Calculated properties

DFT-LDA predicts that OsYNaH6 [F-43m] (at 8 GPa) has a volume of 8.4 Å³ per atom.
GGA-PBEsol gives Ba2OsInO6 [Fm-3m] (remark: not the ground state) a volume of 13.8 Å³ per atom.
r²SCAN predicts that Co4Ni2Pt3 [C2/m] has a volume of 12.6 Å³ per atom.
r²SCAN gives chalcopyrite silver gallium telluride (-0.75% uniaxial strain parallel to [110]) a volume of 30.6 Å³ per atom. As measured, unstrained AgGaTe2 (I-42d) has a volume of 29.51 Å³/atom (diffraction).
AM05 gives Ti2Sc2O7 [C2/m] a volume of 13.1 Å³ per atom.
DFT-LDA gives In2BNP2 [Cm] a volume of 16.5 Å³ per atom.
r²SCAN predicts that ordered Mn3In0.5Ga0.5C [Fm-3m] has a volume of 13.0 Å³ per atom.
HSE predicts that Ir7Fe [Fm-3m] (at 15 GPa) (remark: not the ground state) has a volume of 13.4 Å³ per atom.
GGA-PBEsol gives ordered In1.5Ga0.5O3 [R3] a volume of 11.9 Å³ per atom.
HSE gives ordered K1.5Na0.5N2F [Cm] a volume of 17.4 Å³ per atom.
r²SCAN gives ScCoFeGe2 [I-4m2] (-2.25% biaxial strain in the (001) plane) a volume of 14.3 Å³ per atom.
SevenNet-0 (machine-learned potential) predicts that Ta6CN2 [P-31m] has a volume of 13.7 Å³ per atom.